formula, symmetry, case, theory, remark, result, measured
Pb6S5, "C2/m, No. 12", "thallium substituting for lead (Tl_Pb) (site 2 of 2), 1 in 18", r²SCAN, "doubtful: the cells may differ in a second way, such as a distortion that only some of them made, so their differences needn't come from the stated change", lattice constant a 7.227 Å; lattice constant b 12.53 Å; lattice constant c 7.311 Å; mean distance from the doped site to its 5 nearest neighbours 3.129 Å; change in volume per atom 1.440 %, -
LaOS, "Cmce, No. 64", -, PBEsol, -, lattice constant a 13.15 Å; lattice constant b 5.868 Å; lattice constant c 5.863 Å, "a = 13.215, b = 5.943, c = 5.938 Å (diffraction, on the paper's own axes)"
BaO4Y2, "Fd-3m, No. 227", "rubidium substituting for barium (Rb_Ba), 1 in 8", r²SCAN, -, lattice constant a 9.968 Å; mean distance from the doped site to its 4 nearest neighbours 2.606 Å; change in volume per atom 0.344 %, -
CV2, "P-3m1, No. 164", "indium substituting for vanadium (In_V), 1 in 18", r²SCAN, -, lattice constant a 2.902 Å; lattice constant c 4.556 Å; mean distance from the doped site to its 3 nearest neighbours 2.293 Å; change in volume per atom 3.019 %, -
CdI2-type Te2Zr, -, -, r²SCAN+D3(BJ), -, lattice constant a 3.983 Å; lattice constant c 6.706 Å, "a = 3.946, c = 6.624 Å (single crystal, single-crystal X-ray diffraction)"
Ca3O4Zn, "Cmmm, No. 65", -, r²SCAN, -, lattice constant a 6.578 Å; lattice constant b 9.407 Å; lattice constant c 3.314 Å, -
Nb2Rh3Ta, "P4/mmm, No. 123", "tungsten substituting for tantalum (W_Ta), 1 in 4", r²SCAN, -, lattice constant a 2.842 Å; lattice constant c 11.54 Å; mean distance from the doped site to its 12 nearest neighbours 2.777 Å; change in volume per atom -0.596 %, -
4Hc-Se2Ta, -, "bismuth substituting for tantalum (Bi_Ta) (site 1 of 2), 1 in 12", rVV10, -, lattice constant a 3.551 Å; lattice constant c 25.78 Å; mean distance from the doped site to its 6 nearest neighbours 2.916 Å; change in volume per atom 3.034 %, -
CaGaLiN2, "P2_1/c, No. 14", "cobalt substituting for lithium (Co_Li), 12.5% Co", r²SCAN, -, lattice constant a 5.811 Å; lattice constant b 6.899 Å; lattice constant c 5.876 Å; mean distance from the doped site to its 7 nearest neighbours 2.329 Å; change in volume per atom 0.551 %, -
C2InNb4P, "P-6m2, No. 187", -, r²SCAN, -, lattice constant a 3.249 Å; lattice constant c 12.95 Å; density 7.594 g/cm³; mean distance to the nearest neighbour 2.350 Å; shortest distance between two atoms 2.178 Å, -
wurtz-stannite Cu2MgS4Si, -, -, r²SCAN, -, lattice constant a 7.527 Å; lattice constant b 6.402 Å; lattice constant c 6.164 Å, "a = 7.563, b = 6.448, c = 6.179 Å (293 K, diffraction, on the paper's own axes)"
Ge2Si3Sn, "I-4m2, No. 119", -, HSE06, -, lattice constant a 4.019 Å; lattice constant c 17.16 Å; density 4.170 g/cm³; mean distance to the nearest neighbour 2.438 Å; shortest distance between two atoms other than H 2.399 Å, -
LaNiO3, "R-3c, No. 167", "scandium substituting for nickel (Sc_Ni), 1 in 8", r²SCAN, -, lattice constant a 5.496 Å; lattice constant c 13.17 Å; mean distance from the doped site to its 6 nearest neighbours 2.041 Å; change in volume per atom 1.978 %, -
HfIrCuAl, F-43m, "V substituting for Hf, 1 in 8", r²SCAN, -, lattice constant a 6.219 Å; mean distance from the doped site to its 8 nearest neighbours 2.557 Å; change in volume per atom -1.582 %, -
MgLa2SiO6, I4/m, -, r²SCAN, -, lattice constant a 5.370 Å; lattice constant c 7.645 Å; density 6.419 g/cm³; mean distance to the nearest neighbour 1.967 Å; mean distance from La to its 12 nearest neighbours 2.697 Å, -
Mo2S10Sn2W, "Cm, No. 8", -, HSE06+D3, -, lattice constant a 5.619 Å; lattice constant b 17.20 Å; lattice constant c 6.522 Å; density 5.164 g/cm³; mean distance to the nearest neighbour 2.419 Å; β of the conventional cell 107.7 °, -